Compound & Symmetry & Case & measured & Functional & Volume [Å³ per atom] \\
\hline
Al3V2As3 & R32 & spins alternating (10-10) planes & - & DFT-PBEsol & 15 \\
cubic BaTiO3 & #221 & ε_biax = -3% in the (110) plane & unstrained BaTiO3 (Pm-3m): volume = 12.86 Å³/atom (diffraction) & CHGNet 0.3.0 (machine-learned potential) & 13 \\